Simulation summary

We ran SevenNet-l3i5 (machine-learned potential) on FeCoPdNi (Pmmm) and found that its V/N is 12.3 Å³/atom. When Sn3Se2Te (P-3m1) is calculated with PET-OMat-S (machine-learned potential), the E_form is -0.39 eV atom⁻¹. When Mg4SnGeSi2O12 (P1) (ε_biax = +2% in the (100) plane, all other strains zero) is calculated with LDA, the computed lowest direct band-gap energy E_dir is 2.717 eV. We ran r²SCAN on TiGeSiO6 (P2) (uniaxial strain ε = -3.6% along [001]) and found that its V/N is 16.4 Å³/atom. We ran PET-OMat-S (machine-learned potential) on germanium monosulfide (R3m) and found that its V/N is 21.1 Å³/atom. In experiments on GeS (Pnma), the volume is 20.54 Å³/atom (diffraction). When beta-strontium disilicide (I41/amd) is calculated with RPBE, the computed E_g is 0.00 eV. Experimentally, SrSi2 (P4332) has a band gap of 0.04 eV (polycrystal, electrical transport). We ran r²SCAN on IrSn4 (Ccce) (biaxially strained by +1.5% in the (001) plane) and found that its maximum first-shell bond length around iridium is 2.783 angstrom and its relative change in the (001) interplanar spacing is -1.057 %. When ordered Ga0.5Al0.5As (C222) (biaxially strained by +3% in the (010) plane) is calculated with PET-OMAD-S (machine-learned potential), the strain energy per atom is 11.80 meV per atom and the average in-plane stress (tensile positive) is 2.681 GPa.